{"compound": "AuBiOSe", "space_group": "R3m", "method": "GGA-PBE", "calculated energy gap [eV]": 0.0}
{"compound": "Al1 B1 Ga2 N4", "space_group": "P3m1", "method": "HSE06@PBE", "calculated energy gap [eV]": 4.4}
{"compound": "Nb3 S8 Ta1", "space_group": "P2/m", "system": "biaxially strained by -1.5% in the (001) plane", "method": "GFN1-xTB (tight binding)", "remark": "doubtful: this method may have relaxed the cell to another structure than the given one", "calculated energy gap [eV]": 0.0}
{"compound": "VNi3Si4", "space_group": "Pm", "method": "GGA-PBE", "calculated energy gap [eV]": 0.0}
{"compound": "Bi2 O6 Pb1 Ti1", "space_group": "R32", "system": "under an applied pressure of 6 GPa", "method": "GGA-PBE", "calculated energy gap [eV]": 0.8}
{"compound": "MoTiIrAl6", "space_group": "P2", "system": "at 7.5 GPa", "method": "LDA", "calculated energy gap [eV]": 0.0}
{"compound": "rutile (TiO2)", "system": "ε_biax = +2.4% in the (001) plane, all other strains zero", "method": "GFN1-xTB (tight binding)", "calculated energy gap [eV]": 1.5, "experimental value": "unstrained TiO2 (rutile, P42/mnm): band gap 3.0 eV"}
{"compound": "Nb1 O6 Rb2 Sb1", "space_group": "Fm-3m", "method": "GGA-PBEsol", "calculated energy gap [eV]": 1.9}
{"compound": "Mo1 S2 Se2 W1", "space_group": "P3m1", "method": "optB86b-vdW", "calculated energy gap [eV]": 0.7, "experimental value": "Mo1 S2 Se2 W1 (alloy, P63/mmc): optical gap 1.74 eV (nanostructure, UV-Vis absorbance)"}
{"compound": "Mg2 S1 Te1", "space_group": "P4/mmm", "system": "under an applied pressure of 4 GPa", "method": "GLLB-SC", "calculated energy gap [eV]": 2.7}
{"compound": "O3 Pb1 Zr1", "space_group": "P4mm", "method": "GGA-PBE", "calculated energy gap [eV]": 2.2}
{"compound": "Nb3 S7 Se1 W1", "space_group": "P3m1", "method": "LDA", "calculated energy gap [eV]": 0.0}
{"compound": "Li1 S2 Sb1", "space_group": "R-3m", "method": "PBE+D3", "calculated energy gap [eV]": 0.9}
{"compound": "Cd2 Mg1 O4 Zn1", "space_group": "Pm", "method": "SCAN", "calculated energy gap [eV]": 0.9}
{"compound": "B2 TiNi", "method": "revPBE", "calculated energy gap [eV]": 0.0, "experimental value": "band gap 0 eV (austenite, metallic, no gap)"}
{"compound": "Cl1 P1 Zr1", "space_group": "P-4m2", "system": "under an applied pressure of 1 GPa", "method": "GW (G₀W₀@PBE)", "calculated energy gap [eV]": 1.0}
{"compound": "WO3", "space_group": "P4/ncc", "system": "at 8 GPa", "method": "rSCAN", "calculated energy gap [eV]": 1.7, "experimental value": "WO3 (P21/c) at ambient pressure: band gap 2.8 eV (approximate)"}
{"compound": "Al1 Ga1 N2", "space_group": "P3m1", "system": "biaxially strained by +0.5% in the (0001) plane", "method": "GGA-PBE", "calculated energy gap [eV]": 2.7}
{"compound": "C1 Hf1 N2 Ti2", "space_group": "P3m1", "system": "biaxially strained by -4.5% in the (11-20) plane", "method": "r²SCAN", "calculated energy gap [eV]": 0.0}
{"compound": "MnSe", "space_group": "I-4m2", "method": "GGA-PBEsol", "calculated energy gap [eV]": 1.0, "experimental value": "MnSe (NaCl type, Fm-3m): band gap 2.5 eV"}
{"compound": "Br1 O3 Rb1", "space_group": "R3m", "method": "HSE06@PBE", "calculated energy gap [eV]": 5.7}
{"compound": "Ga1 In2 P3", "space_group": "Imm2", "method": "HSE", "calculated energy gap [eV]": 1.8}
{"compound": "I1 Li1 O6 Pb2", "space_group": "Fm-3m", "method": "GGA-PBEsol", "calculated energy gap [eV]": 2.2}
{"compound": "B1 Ga1 N2", "space_group": "P-4m2", "method": "HSE06@PBE", "calculated energy gap [eV]": 4.4}